* AgMn2(PO4)2 [P-1, #2]: r2SCAN+U computed E_gap 0.6 eV
* SrMg3SnN4 [Cm, #8]: r2SCANh net magnetization 0.0 Bohr magnetons per atom
* Cu3TiSe4 [P-43m, #215]: DFT (r2SCAN) modulus of rigidity 15 GPa, Young's modulus of elasticity 39 GPa
* Er5Ge3C [P63/mcm]: DFT (r2SCAN) V/N 22 A^3/atom
* Sc3TiO6 [R-3], (11-20) surface: DFT (r2SCAN) surface formation energy 1.3 J/m^2
* LiScSeS [R3m, #160]: DFT (r2SCAN) calculated density 3.18 g/cm^3, E_coh 4.65 eV/atom
* stannite-type Cu2CdGeTe4: r2SCAN+rVV10 net magnetization 0.0 Bohr magnetons per atom
* SrMg5O6 [C2/m]: DFT (r2SCAN) κ_lat along the a axis at 300 K from the phonon Boltzmann equation in r2SCAN 3.67 W m-1 K-1, κ_L along b at 300 K (r2SCAN, phonon BTE) 2.76 W m-1 K-1, phonon thermal conductivity along the c axis at 300 K from r2SCAN Boltzmann transport calculations 4.28 W m-1 K-1, κ-weighted median phonon MFP (r2SCAN, BTE, 300 K) 13.8 nm, isotope-pure κ_ph at T = 300 K, averaged over directions (BTE, r2SCAN) 3.63 W m-1 K-1, τ_4ph⁻¹/τ_tot⁻¹ for heat-carrying modes (r2SCAN-BTE, T = 300 K) 13.2 %
* YAB (YAl3(BO3)4), temperature: 300, grain: 20: Boltzmann equation in r2SCAN direction-averaged lattice contribution to the thermal conductivity at 300 K from Boltzmann transport theory at the r2SCAN level 10.58 W m-1 K-1, lowest directional κ_L at 300 K (r2SCAN, phonon BTE) 10.26 W m-1 K-1, ratio of maximum to minimum directional lattice thermal conductivity at 300 K from the Boltzmann transport equation with the r2SCAN functional 1.10, ⟨Γ/ω⟩ (phonon BTE, r2SCAN, 300 K) 1.01 %, relative coherence contribution to the lattice thermal conductivity at 300 K (BTE, r2SCAN) 5.66 %, r2SCAN orientationally averaged lattice thermal conductivity κ_lat for 20 nm grains at 300 K 5.09 W m-1 K-1 [measured: thermal conductivity 11.891 W/(m K) (single crystal, along a)]
* ZnSiAsP [Cc], (010) surface: r2SCAN+rVV10 ionization energy 5.6 eV
* Fe5O(PO4)3 [P21/m, #11]: r2SCAN+U bulk modulus K 91 GPa
* Sc5AsSe4 [Immm]: DFT (r2SCAN) ρ_el-ph (T = 300 K, lowest-resistivity direction) 35.06 μΩ-cm
* Ca3Zn2Ge3 [Cmcm, #63]: DFT (r2SCAN) net magnetization 0.0 Bohr magnetons per atom
* Rb2CdSnTe4 [I-42m, #121], gap: G0W0: MPB, on r2SCAN with the gap of G0W0 from r2SCAN minimum wavelength for anomalous GVD in a waveguide 850 nm
* B11 TiAg [P4/nmm, #129]: DFT (r2SCAN) enthalpy of formation -0.1 eV/atom [measured: formation enthalpy -3.199 kJ/mol (powder, direct synthesis calorimetry)]
* K2Ga3(001) slab [I4/mmm, #139]: DFT (r2SCAN) (remark: may be polar) surface formation energy 0.4 J/m^2
* LaAu9Zn3 [C2/m, #12]: DFT (r2SCAN) net magnetization 0.0 Bohr magnetons per atom
* Mg2CdSe3 [Cc], bands: hse06, direction: fastest, kelvin: 300, field: 100, length: 50, screening: 0.087: ensemble Monte Carlo (on r2SCAN's valleys corrected by HSE06, with an input set by hand) (remark: with an input chosen by hand) electron peak velocity v_peak 1.78 10⁷ cm/s, applied field needed to bring electrons to 90% of their highest drift velocity 61 kV/cm, electric field at peak electron drift velocity 78 kV/cm, electron velocity roll-off from the peak field E_p to 2E_p 34 %, electron drift velocity under an applied field of 100 kV/cm 1.63 10⁷ cm/s, electron ⟨E⟩ at 100 kV/cm 0.702 eV
* SrMg3GeN4 [Cm, #8]: r2SCANh computed E_gap 2.4 eV
* WC-type VN: DFT (r2SCAN) modulus of rigidity 279 GPa, Young's modulus of elasticity 664 GPa [measured: VN (Fm-3m): shear modulus 159 GPa (isotropic average); VN (cubic, Fm-3m): Young's modulus 380 GPa (298 K)]
* Mn2ScO6 [P-31m, #162]: DFT (r2SCAN) modulus of rigidity 80 GPa, Young's modulus of elasticity 210 GPa
* Ag2W2O7 [P-1]: DFT (r2SCAN) V/N 14 A^3/atom [measured: volume 13.88 Å³/atom (diffraction)]
* Hf6ON2 [P-31m]: DFT (r2SCAN) modulus of rigidity 110 GPa, Young's modulus of elasticity 277 GPa
* Y2Sn3Sb [I41/amd, #141]: r2SCAN+rVV10 calculated density 6.90 g/cm^3, energy above the convex hull of competing phases 60 meV atom⁻¹, E_coh 4.41 eV/atom, D(E_F) 0.34 per eV per atom